Crystal & Space group & System & lab value & Method & Result \\
\hline
CH4O2Se & P21 & - & - & r2SCAN+D4 & enthalpy of formation -0.5 eV atom⁻¹ \\
lithium chromium oxide Li$_{4}$Cr$_{3}$O$_{8}$ & C2 & - & - & r2SCAN+U & density ρ 3.90 g/cm³; E$_{compound}$ − E$_{competing}$ phases 107 meV per atom \\
calcium palladium arsenide Ca$_{3}$Pd$_{4}$As$_{4}$ & Pmmm & - & - & DFT-r2SCAN & enthalpy of formation -1.0 eV atom⁻¹ \\
barium mercury selenide BaHgSe$_{2}$ & Pa$\bar{3}$ & - & - & r2SCAN+rVV10 & net magnetic moment μ 0.0 Bohr magnetons per atom \\
K$_{2}$SnO$_{2}$F$_{2}$ & I4/mmm & - & - & DFT-HSE06 & calculated min. direct gap 4.12 eV \\
yttrium copper silicide Y$_{2}$CuSi$_{3}$ & P6/mmm & - & - & DFT-r2SCAN & density ρ 4.82 g/cm³; E$_{compound}$ − E$_{competing}$ phases 12 meV per atom; cohesive energy per atom 5.14 eV atom⁻¹; DOS at the Fermi level 0.31 per eV per atom \\
wurtzite MgO & P63mc & - & MgO (Fm-3m): volume = 9.34 Å³/atom (296 K, diffraction) & DFT-r2SCAN & volume per atom 12 A^3/atom \\
lutetium mercury bromide LuHgBr$_{3}$ & Pm$\bar{3}$m & - & - & DFT-r2SCAN & enthalpy of formation -1.5 eV atom⁻¹ \\
CaCd$_{2}$AsP & P3m1 & - & - & DD-RSH-CAM with spin-orbit coupling & calculated DD-RSH-CAM direct–fundamental gap difference E$_{g}$,dir − E$_{g}$ 0.00 eV \\
BaMn(CO$_{3}$)$_{2}$ & R$\bar{3}$ & start: r²SCAN & - & spin-polarised G0W0 from r2SCAN & E(lowest empty d) − E$_{CBM}$ (G0W0, r2SCAN starting point) 0.00 eV \\
Mn$_{2}$SiO$_{4}$ & I$\bar{4}$2d & - & Mn2SiO4 (Pnma): volume = 11.61 Å³/atom (diffraction) & r2SCAN+U & volume per atom 12 A^3/atom \\
cubic perovskite RbPbF3 & Pm-3m & - & - & DFT-HSE06 & calculated E$_{gap}$ 3.9 eV \\
Pb$_{2}$Au$_{4}$SeS$_{3}$ & P2$_{1}$ & - & - & DFT-HSE06 & calculated min. direct gap 1.62 eV \\
intermetallic NiZn$_{5}$Ga & C2/m & - & - & DFT-r2SCAN & volume per atom 14 A^3/atom \\
rubidium silver vanadium selenide Rb$_{2}$AgVSe$_{4}$ & Fddd & - & - & r2SCAN+rVV10 & density ρ 4.45 g/cm³; cohesive energy per atom 3.58 eV atom⁻¹ \\
strontium hydride SrH$_{2}$ & R$\bar{3}$m & - & SrH2 (α, PbCl2 type, Pnma): formation enthalpy = -177 kJ/mol (298 K) & HSEsol & enthalpy of formation -0.6 eV atom⁻¹ \\
ZrPH & P$\bar{6}$m2 & - & - & r2SCAN+rVV10 & density ρ 5.30 g/cm³; E$_{compound}$ − E$_{competing}$ phases -139 meV per atom; cohesive energy per atom 5.14 eV atom⁻¹ \\
KVO3 & R-3 & - & KVO3 (orthorhombic, Pbcm): density = 2.9 g/cm³ (directly measured) & DFT-r2SCAN & density ρ 2.50 g/cm³; E$_{compound}$ − E$_{competing}$ phases 27 meV per atom; cohesive energy per atom 5.32 eV atom⁻¹ \\
potassium calcium bromide KCaBr$_{3}$ & Cmcm & - & - & r2SCAN+rVV10 & volume per atom 31 A^3/atom \\
rubidium iron bromide RbFeBr$_{3}$ & I4/mcm & - & - & DFT-r2SCAN & density ρ 4.36 g/cm³; E$_{compound}$ − E$_{competing}$ phases 30 meV per atom; cohesive energy per atom 3.11 eV atom⁻¹ \\
sulvanite Cu3VS4 & P-43m & - & - & DFT-PBE & bulk elastic modulus 42 GPa \\
ScSnSe2Cl & Pnma & no spin & - & DFT-PBE & density ρ 4.12 g/cm³; cohesive energy per atom 4.10 eV atom⁻¹ \\
CaO6 & Fddd & - & - & DFT-r2SCAN & maximum magnetic moment on an individual atom 0.31 Bohr magnetons; saturation magnetic polarisation J$_{s}$ 0.00 T; energy by which FM order is favored over the best competing order -1 meV per magnetic atom \\
Co2P & P4/nmm & - & - & r2SCAN+rVV10 & maximum magnetic moment on an individual atom 1.07 Bohr magnetons; saturation magnetic polarisation J$_{s}$ 0.00 T; absolute spin polarisation at the Fermi level 0.0 %; energy by which FM order is favored over the best competing order -21 meV per magnetic atom \\
potassium silver sulfide KAg$_{3}$S$_{2}$ & Fd$\bar{3}$m & - & - & r2SCAN+rVV10 & volume per atom 23 A^3/atom \\
FeCrBr6 & R3 & - & - & r2SCAN+rVV10 & enthalpy of formation -0.9 eV atom⁻¹ \\
intermetallic LiNiPd$_{2}$ & Cmmm & - & - & DFT-r2SCAN & volume per atom 13 A^3/atom \\
PTeCl & P6$_{3}$mc & - & - & r2SCAN+D4 & enthalpy of formation -0.2 eV atom⁻¹ \\
titanium vanadium oxide Ti$_{2}$VO$_{6}$ & I4$_{1}$/amd & - & - & r2SCAN+U & volume per atom 11 A^3/atom \\
Li5InS4 & I222 & - & - & DFT-r2SCAN & volume per atom 20 A^3/atom \\
iron vanadium molybdenum oxide FeVMoO$_{7}$ & P6$_{3}$ & - & FeVMoO7 (P-1): volume = 14.30 Å³/atom (153 K, diffraction) & r2SCAN+U & volume per atom 17 A^3/atom \\
CoO$_{2}$H & Pnnm & - & CoO2H (P63/mmc): volume = 7.77 Å³/atom (diffraction) & DFT-r2SCAN & volume per atom 7 A^3/atom \\